| crystal | symmetry | expt. | functional | remark | result |
|---|---|---|---|---|---|
| SrO | P4/nmm | SrO (Fm-3m): Poisson's ratio = 0.235 (isotropic average of measured elastic constants); SrO (cubic, Fm-3m): Young's modulus = 143 GPa (293 K, polycrystal average from single-crystal data) | rev-vdW-DF2 | doubtful: the cell is unstable against strain in DFT | polycrystalline Young's modulus (Hill) 78.27 GPa; Poisson's ratio (Voigt–Reuss–Hill average) 0.198 |
| tetragonal HfO₂ | - | HfO2 (monoclinic, P21/c): Young's modulus = 246 GPa (ceramic, 298 K) | r²SCAN | - | polycrystalline Young's modulus (Hill) 174.7 GPa; C11 395.4 GPa; C12 246.4 GPa; C13 70.10 GPa; C33 314.0 GPa |
| NbAs | I41md | - | GGA-PBEsol | - | polycrystalline Young's modulus (Hill) 234.8 GPa; C11 289.7 GPa; C12 155.7 GPa; C13 124.2 GPa; C33 231.3 GPa |